According to DFT (PBEsol), the Mo-Co compound MoCo2 [I4_1/amd, tetragonal] (on the lattice of TaCo2) has a density of electronic states g(E) within roughly 0.4 eV on either side of the Fermi level of 1.295 states/eV per atom, a spin polarization near the Fermi level of 1.54 % and a largest local spin magnetic moment μ_spin of 0.378 Bohr magnetons. According to MS2, the Ti-Ag-Al compound TiAg6Al5 [Cmmm, orthorhombic] (+1.5% biaxial strain in the (001) plane) has a density of electronic states g(E) within roughly 0.4 eV on either side of the Fermi level of 0.424 states/eV per atom. According to DFT-LDA, HfZr5C3N3 [Cm, monoclinic] (-1.2% biaxial strain in the (001) plane) has a density of electronic states g(E) within roughly 0.4 eV on either side of the Fermi level of 0.303 states/eV per atom. At the r2SCAN meta-GGA level, Mo3GaC2 [P63/mmc] (on the lattice of Nb3GaC2) shows a density of electronic states g(E) within roughly 0.4 eV on either side of the Fermi level of 0.696 states/eV per atom. According to DFT (PBEsol), orthorhombic perovskite lanthanum manganite has a density of electronic states g(E) within roughly 0.4 eV on either side of the Fermi level of 0.234 states/eV per atom, a spin polarization near the Fermi level of -3.89 % and a largest local spin magnetic moment μ_spin of 3.447 Bohr magnetons. In experiments on LaMnO3 (Pnma), the ordered moment is 3.87 μB (for Mn). At the rVV10 level, C10H12Cl2AgN4O2 [P-1, triclinic] (remark: doubtful: a missing or small moment may come from starting with too little spin, or none) shows a density of electronic states g(E) within roughly 0.4 eV on either side of the Fermi level of 0.089 states/eV per atom. According to rVV10, niobium molybdenum selenide (Nb2Mo3Se10) [Cm, monoclinic] (at 3 GPa) (remark: doubtful: the average over energy may be far from the value at the Fermi level itself, and can even change the other way) has a density of electronic states g(E) within roughly 0.4 eV on either side of the Fermi level of 0.327 states/eV per atom. At the TM level, the Rh-Sn compound RhSn2 [Cmce, orthorhombic] (+2% biaxial strain in the (010) plane) shows a density of electronic states g(E) within roughly 0.4 eV on either side of the Fermi level of 0.388 states/eV per atom. At the AM05 level, the Mn-Pt-Cu compound MnPtCu2 [I4/mmm, tetragonal] (spins parallel) shows a density of electronic states g(E) within roughly 0.4 eV on either side of the Fermi level of 0.423 states/eV per atom, a spin polarization near the Fermi level of -6.57 % and a largest local spin magnetic moment μ_spin of 3.560 Bohr magnetons. At the DFT (PBEsol) level, CaLaY2Te4 [Cmmm] shows a density of electronic states g(E) within roughly 0.4 eV on either side of the Fermi level of 0.547 states/eV per atom and a relative energy E_rel (reference: P2/m ordering) of 19.25 meV/atom. At the r2SCAN meta-GGA level, BaSrPdAg3Ga4 [I2_12_12_1, orthorhombic] (+4.5% uniaxial strain along [001], other dimensions held) shows a density of electronic states g(E) within roughly 0.4 eV on either side of the Fermi level of 0.506 states/eV per atom, a strain energy of 9.004 meV/atom and a uniaxial stress (tension positive) of 2.844 GPa. At the PBEsol+SOC level, NpSi3 [P4/mmm] (+1.6% biaxial strain in the (001) plane) shows a density of electronic states g(E) within roughly 0.4 eV on either side of the Fermi level of 1.016 states/eV per atom, a largest local spin magnetic moment μ_spin of 1.501 Bohr magnetons and a largest magnitude of the atomic orbital moment μ_L of 1.167 Bohr magnetons. According to r2SCAN meta-GGA, tetragonal Nb5Ge3 (+1% biaxial strain in the (100) plane, other dimensions held) has a density of electronic states g(E) within roughly 0.4 eV on either side of the Fermi level of 0.424 states/eV per atom, a strain energy of 4.749 meV/atom and an avg. in-plane stress (+ = tension) of 4.399 GPa. According to rMS-RPBEl, TaW3S5Te3 [P3m1, trigonal] has a density of electronic states g(E) within roughly 0.4 eV on either side of the Fermi level of 0.223 states/eV per atom. At the HSE06 hybrid DFT level, Ti2VMoSe8 [Cm] shows a density of electronic states g(E) within roughly 0.4 eV on either side of the Fermi level of 0.183 states/eV per atom, a spin polarization near the Fermi level of 20.45 % and a largest local spin magnetic moment μ_spin of 1.182 Bohr magnetons. At the DFT-LDA level, hafnium tantalum platinum sulfide (HfTa2Pt2S10) [C2/m, monoclinic] (+4.5% biaxial strain in the (001) plane) shows a density of electronic states g(E) within roughly 0.4 eV on either side of the Fermi level of 0.342 states/eV per atom.